* cubic SrTiO3 (space group Pm-3m, cubic): DFT-PBEsol (remark: without LO-TO splitting) highest optical phonon frequency at Γ 533 1/cm; vs experiment: highest zone-centre phonon = 546 cm⁻¹ (cubic perovskite, earlier experimental reports)
* NaSbP2 (space group Fd-3m, cubic): DFT-PBEsol (remark: doubtful; without LO-TO splitting) highest optical phonon frequency at Γ 348 1/cm